orthorhombic As1 Cd2 In1 S2 [#31]; HSE06; ΔEf -0.62 eV/atom
orthorhombic Cs1 Fe1 S3 Y1 [#63]; HSE06; calculated band gap 2.04 eV
rhombohedral B2 Li1 Nb1 O6 [#148]; r2SCANh (remark: without LO-TO splitting); ω_max(Γ) 1232 1/cm
rhombohedral C2 N3 Sc4 Zr1 [#166], spin-orbit: if heavy; r2SCAN; ω_log 45.1 meV; λ × mean-squared phonon energy from r2SCAN (SOC correction included, if any) 661 meV²
tetragonal Ba4 Bi2 O1(001) surface [#139]; r2SCAN+rVV10; surface energy 0.40 J/m2
TeO2 [P-421m]; HSE06; calculated Eg (direct) 5.02 eV [experiment: TeO2 (alpha-TeO2 (paratellurite), P41212): smallest direct gap 3.79 eV (powder, diffuse reflectance spectroscopy)]
trigonal Cu3 O2 Rb1 [#164]; HSE06; calculated Eg (direct) 2.82 eV
monoclinic In1 Ir1 O6 Sr2 [#12]; r2SCAN; calculated band gap 0.18 eV
hexagonal Cd1 In1(10-11) surface [#194]; r2SCAN+rVV10; surface energy 0.54 J/m2
ScGa2Al3O9 [P63cm], temperature: 300; Boltzmann equation in PET-MAD, on a structure that the potential relaxed and DFT didn't; Tr(κL)/3 at 300 K (BTE, ML interatomic potential) 8.02 W/m·K; largest eigenvalue of the κl tensor at 300 K (MLIP + BTE) 9.28 W/m·K; κL along the lowest-κ direction at 300 K (MLIP, BTE) 7.40 W/m·K; max-to-min anisotropy ratio of the phonon thermal conductivity at 300 K from BTE calculations with a machine-learned force field 1.25; orientation-averaged phonon thermal conductivity at 300 K excluding phonon-isotope scattering (BTE with MLIP force constants) 8.36 W/m·K; MLIP-BTE average phonon linewidth normalized by frequency at 300 K 2.03 %
MoBO3 [R-3c]; a learned potential, at 300 K with vibrations, on a structure that the potential relaxed and DFT didn't; MLIP atomic volume at 300 K with phonon contributions 9.96 Å^3/atom
tetragonal Lu1 N11 Si6 Sm2 [#100]; r2SCAN; modulus of rigidity 102 GPa; Young's modulus E 250 GPa
tetragonal Al4 Rh1 Si2 Sr1 [#123]; r2SCAN; compression modulus 95 GPa
tetragonal Mn3 Pb1 Te14 Y2 [#99]; r2SCAN+rVV10; ΔEf -0.56 eV/atom
monoclinic Mg3 N2(100) surface [#12]; r2SCAN; surface energy 1.12 J/m2
KCuS2 [Cmcm]; r2SCAN; mass density 2.37 g/cm³; E_compound − E_competing phases 64 meV atom⁻¹; atomization energy per atom 3.34 eV/atom
MgNiO2 [P42/mmc]; r2SCAN+U (remark: without scattering by spins); a-axis lattice thermal conductivity κ_lat at 300 K (r2SCAN+U, phonon BTE) 39.55 W/m·K; r2SCAN+U phonon thermal conductivity in the b direction at 300 K from the Boltzmann transport equation 39.55 W/m·K; c-axis lattice thermal conductivity at 300 K from the Boltzmann transport equation with r2SCAN+U 40.57 W/m·K; maximum directional κL at 300 K from the r2SCAN+U phonon Boltzmann transport equation 40.57 W/m·K; average lattice thermal conductivity of the isotopically pure crystal at 300 K (BTE, r2SCAN+U) 40.95 W/m·K
trigonal C2 Y3 [#164], spin-orbit: if heavy; r2SCAN; phonon-limited resistivity at 300 K along the most conductive direction (r2SCAN, with any spin-orbit correction) 29.18 μΩ cm; resistivity anisotropy ρ_max/ρ_min (r2SCAN, with any spin-orbit correction) 10.15; phonon-limited resistivity at 77 K from the Ziman formula (r2SCAN, including any spin-orbit correction) 4.68 μΩ cm; temperature coefficient of the phonon-limited resistivity at 300 K (r2SCAN, with any spin-orbit correction) 0.408 % per K; Drude momentum relaxation time of electrons at 300 K in r2SCAN, with any spin-orbit coupling correction included 28.4 fs; intraband plasma energy at the r2SCAN level 2.03 eV
orthorhombic Ca2 In1 Ir2 [#71]; PBEsol; modulus of rigidity 39 GPa; Young's modulus E 104 GPa
orthorhombic Cu1 Hf1 Si1(001) surface [#62]; PBEsol; electron work function 4.61 eV
Mg2C3 [Pnnm]; HSE06; calculated Eg (direct) 3.51 eV
Li3ScTi4Co2Ni3Ge5 [P1]; Boltzmann transport with scattering in proportion to the density of states (r2SCAN's bands fitted to HSE06's, with spin-orbit coupling); S (n-type, 10²¹ cm⁻³, 600 K, 1/τ ∝ DOS) -65 μV/K; Seebeck coefficient at 600 K and a hole concentration of 10²¹ cm⁻³ with a scattering rate proportional to the density of states 139 μV/K
rhombohedral K2 Mo2 O12 Re1 W1 [#166], spin-orbit: if heavy; the Boltzmann equation for a metal (r2SCAN, scaled by Ziman's formula, with PBEsol's spin-orbit correction); phonon-limited resistivity at 77 K from the Ziman formula (r2SCAN, including any spin-orbit correction) 1.11 μΩ cm
monoclinic Al4 As2 Ca3 Mg2 Si4 [#12]; r2SCAN; cell volume per atom 21.9 Å^3/atom
trigonal Os1 Pt1 Re8 [#164]; HSE06; calculated band gap 0.00 eV
rhombohedral Ba6 S15 Se1 V4 [#161]; r2SCAN; cell volume per atom 29.7 Å^3/atom
rhombohedral Al5 C1 N4(0001) surface [#160]; r2SCAN; surface energy 2.12 J/m2
rhombohedral Ni2 O3 [#148]; r2SCAN+U; ΔEf -0.96 eV/atom [experiment: Ni2 O3 (phase not stated): formation enthalpy -489.5 kJ/mol]
trigonal Hf3 Nd3 O14 Pb1 Sb1 [#152]; HSE06 (remark: 4f levels left out); calculated band gap 4.64 eV
cubic As6 Ir7 Lu4 [#229]; r2SCAN; cell volume per atom 16.8 Å^3/atom
ScGeAsO6 [P312], temperature: 300; r2SCAN; max. principal κL (300 K, BTE, r2SCAN) 19.15 W/m·K; direction-averaged phonon thermal conductivity of the isotopically pure crystal at 300 K from the Boltzmann transport equation with r2SCAN 17.23 W/m·K; fractional four-phonon contribution to the inverse lifetime of heat-carrying phonons at 300 K from Boltzmann transport theory at the r2SCAN level 2.7 %; phonon mean-free-path at a normalised accumulated thermal conductivity of 0.5 at 300 K (Peierls–Boltzmann equation, r²SCAN) 50.7 nm; lattice thermal conductivity along the a axis at 300 K from the Boltzmann transport equation with r2SCAN 19.15 W/m·K; phonon thermal conductivity along b at 300 K from r²SCAN Boltzmann transport calculations 19.15 W/m·K
trigonal Br1 Cu4 Ge2 H1 I4 [#164]; an independent-particle absorption spectrum (r2SCAN, shifted to HSE06's gap); calculated absorption onset offset E_onset − Eg 0.00 eV; Δn(589 nm) 0.036; index of refraction at 589 nm 2.57